DFT results

Cu2HgSnS2Se2 (C2)
functional: DFT (LDA)
remark: doubtful: it includes the strain energy of another functional's geometry
ΔEf: -0.33 eV/atom

FeNb₂S₆ (No. 8), +1.6% axial strain in the [010] direction
functional: MS0
calculated minimum direct band gap: 1.314 eV

barium sulfide (No. 194)
functional: DFT (PBEsol)
mean atomic volume: 31.4 Å3/atom
experimental value: BaS (Fm-3m): volume 32.58 Å³/atom (diffraction)

W₃NbSe₈ (No. 187)
functional: r2SCAN+D3(BJ)
density of states N(E) averaged over approximately EF ± 0.4 eV: 0.225 states/eV per atom

LiNbIrIn (No. 216)
functional: hybrid DFT (HSE06)
calculated bandgap: 1.12 eV

VFeNi₂ (No. 123)
functional: DFT (PBEsol)
remark: doubtful
mean atomic volume: 10.9 Å3/atom

Ga₄Al₃P₆As (No. 160), biaxial ε∥ = -1%, (101̄0) plane
functional: DFT (PBEsol)
direction-averaged hole mass mh (harmonic mean): 0.320 m₀
elastic strain energy: 2.340 meV per atom
average in-plane stress (tensile positive): -1.749 GPa

HZO (No. 88)
functional: DFT (PBEsol)
static k value: 54.8
experimental value: Hf0.5Zr0.5O2 (alloy, Pca21): static permittivity 36 (10 nm film, 1 kHz, zero bias, oxygen-rich (10 s ozone dose), ferroelectric, small-signal capacitance)

Ta₃WB₃ (No. 160), at 12 GPa
functional: DFT (r2SCAN)
density of states N(E) averaged over approximately EF ± 0.2 eV: 0.381 states/eV per atom

wurtzite silicon carbide, starting from the wurtzite structure
functional: DFT (LDA)
mean atomic volume: 10.2 Å3/atom
experimental value: volume 10.34 Å³/atom (diffraction)

Rb2TlAs (Amm2), on the lattice of Cs2TlAs
functional: DFT (PBEsol)
calculated minimum direct band gap: 0.308 eV

AsH₄Br (No. 129), using the PH₄Br cell parameters
functional: r2SCAN+D3(BJ)
average electron effective mass: 0.46 m₀

Sr₂ScPt₄Ga₃ (No. 115)
functional: DFT (LDA)
mean atomic volume: 19.2 Å3/atom

Ga₄Sb₄P₅As₃ (No. 25)
functional: PET-OMat-S (machine-learned potential)
mean atomic volume: 23.0 Å3/atom

Hg₃S₂Te (No. 186)
functional: DFT (PBEsol)
bulk modulus B: 51 GPa

D022 Pd₃In, +3% axial strain in the [100] direction
functional: DFT (r2SCAN)
mean atomic volume: 16.2 Å3/atom